Simulation summary

When CsTl3Br8 (P-3m1) is calculated with HSE06 hybrid DFT, the computed band gap is 2.29 eV.
When ScMoO₄Cl (P4/nmm) is calculated with HSE06 hybrid DFT, the computed band gap is 4.38 eV.
When GaTaO₄ (Pbcn) is calculated with HSE06 hybrid DFT, the computed band gap is 4.66 eV. Experimentally, GaTaO4 (P2/c) has a band gap of 4.61 eV (powder, diffuse reflectance).
We ran HSE06 hybrid DFT on Cs₃Bi₂NpSe₆ (C2/m) and found that its computed band gap is 2.06 eV.